Calculated properties

crystal  space group  case  method  remark  result  experimental value
ScCu2  I4/mmm  -  PW91  without LO-TO splitting  top optical phonon 255 cm-1  -
Cd2PI  P3m1  +3% uniaxial strain along [11-20]  LDA  -  lowest optical phonon at the zone centre (negative if imaginary) 30.60 cm⁻¹  -
rock-salt lead sulfide  -  -  LDA  without LO-TO splitting  top optical phonon 93 cm-1  highest zone-centre phonon = 65.04 cm⁻¹ (300 K, zone-centre TO phonon)
MgAg₂La  Fm-3m  -  PBE  -  density 6.565 g/cm³; mean distance to the nearest neighbour 3.146 Å; lattice constant a 7.265 Å; mean distance from the La site to its 8 nearest neighbours 3.146 Å  -
GaAlNSb  Pmm2  -  rev-vdW-DF2  -  density of states within about 0.2 eV of the Fermi level 0.306 states/eV per atom; mean Fermi velocity 7.396 10⁵ m/s  -
ZrTiN₂  R-3m  +1.5% biaxial strain parallel to (0001)  PBEsol  -  strain normal to the (0001) plane -1.209 %  -
InScN₂  P-4m2  at the lattice parameters of InGaN₂  PET-OMAD-S (machine-learned potential)  without LO-TO splitting  top optical phonon 677 cm-1  -
YFe₃GaBi  P-6m2  [1-100] axis strained uniaxially by +1.5%  PBEsol  -  lattice constant a 5.448 Å; lattice constant c 4.056 Å; density 8.610 g/cm³; mean distance to the nearest neighbour 2.592 Å; shortest distance from Y to its first shell of neighbours 3.110 Å; longest distance from Y to its first shell of neighbours 3.432 Å  -
w-aluminum nitride  -  [11-20] axis strained uniaxially by +0.8%  MEAM (force field)  -  energy relative to the unstrained cell 0.371 meV/atom; uniaxial stress, positive in tension 1.396 GPa  -
Cd₃CuSn₂O₈  Pm  -  SevenNet-l3i5 (machine-learned potential)  without LO-TO splitting  top optical phonon 594 cm-1  -
Fe2CoPd  P4mm  -  PBE  -  net moment 1.91 μB/atom  -
SiO₂ (silica)  Pccn  -  r2SCAN  -  lattice constant a 4.714 Å; lattice constant b 8.066 Å; lattice constant c 8.587 Å; density 2.445 g/cm³; mean distance to the nearest neighbour 1.608 Å  SiO2 (amorphous, fused quartz glass): density = 2.2 g/cm³ (293 K)